GGA-PBEsol run on PtNi3GeSi3 [Pm, #6] finished: lattice constant a = 5.268 Å, lattice constant b = 3.423 Å, lattice constant c = 5.745 Å, density = 8.464 g/cm³, mean distance to the nearest neighbour = 2.321 Å, β of the conventional cell = 90.16 °
r2SCAN meta-GGA run on ordered Zn0.5Hg0.5Se0.75Te0.25 [Pm, #6], uniaxial strain ∥ [100]: +2.4%, transverse dimensions constant finished: computed band gap = 0.0 eV
HSE06@PBE run on MgYGaO4 [I4mm, #107] finished: computed band gap = 4.6 eV
GGA-PBEsol run on AgNbO3 [P4/mbm] finished: volume = 12 Å³/atom [expt.: AgNbO3 (Pbcm): volume 12.15 Å³/atom (292 K, diffraction)]
GGA-PBE run on HfCoGe2Si2 [R3m, #160], ε_biax = -3% in the (11-20) plane, all other strains zero finished: mean distance to the nearest neighbour = 2.350 Å, shortest distance from Si to its first shell of neighbours = 2.196 Å, longest distance from Si to its first shell of neighbours = 2.672 Å
LAK run on BaPbZr2O6 [P4/mmm, #123], (001) plane strained biaxially by -1% finished: computed band gap = 3.8 eV
GGA-PBE run on ordered InP0.25As0.5Sb0.25 [I-42m, #121] finished: shear modulus (Hill average) = 24.58 GPa, Young's modulus (Hill average) = 62.86 GPa, elastic constant C11 = 69.38 GPa, elastic constant C12 = 36.22 GPa, elastic constant C13 = 36.49 GPa, elastic constant C33 = 68.63 GPa
GGA-PBE run on ordered Hf0.5Ti0.5O2 [Cm, #8], -1% uniaxial strain parallel to [010] finished: energy relative to the unstrained cell = 0.815 meV/atom, uniaxial stress, positive in tension = -1.841 GPa
GGA-PBE run on V2AlC MAX phase [P63/mmc], -2% biaxial strain in the (0001) plane finished: density of states within about 0.2 eV of the Fermi level = 0.550 states/eV per atom, energy relative to the unstrained cell = 11.37 meV/atom, mean in-plane stress, positive in tension = -7.603 GPa
GGA-PBEsol run on ordered Ga0.5Al0.5Ru [Fm-3m, #225] finished: density of states within about 0.2 eV of the Fermi level = 0.820 states/eV per atom, mean Fermi velocity = 5.067 10⁵ m/s, shear modulus (Hill average) = 110.9 GPa, Young's modulus (Hill average) = 285.9 GPa, elastic constant C11 = 335.5 GPa, elastic constant C12 = 169.8 GPa
GGA-PBE run on RuCoSi4 [R-3m, #166], under 2 GPa pressure finished: density of states within about 0.2 eV of the Fermi level = 0.353 states/eV per atom
r2SCAN meta-GGA run on ordered Hf0.5Ti0.5RuO4 [P2/m, #10], -1.2% uniaxial strain parallel to [100] finished: volume = 11 Å³/atom
PET-OMat-S (machine-learned potential) run on Cu2Pt [Immm, #71] finished: formation energy = -0.1 eV/atom
PET-OMAD-S (machine-learned potential) run on ordered Ge0.125Si0.875 [Cmm2, #35], under 1.5 GPa pressure finished: lowest optical phonon at the zone centre (negative if imaginary) = 91.59 cm⁻¹
GW (G0W0 from PBEsol) run on hexagonal BN, -2% uniaxial strain parallel to [11-20] finished: computed smallest direct gap = 5.193 eV [expt.: BN (hexagonal layered, P63/mmc): smallest direct gap 6.36 eV (film, 300 K, photocurrent excitation spectroscopy)]
DFT-LDA run on Mg6O5S [P2/m], -1.5% uniaxial strain along [010] finished: electron effective mass = 0.31 m_e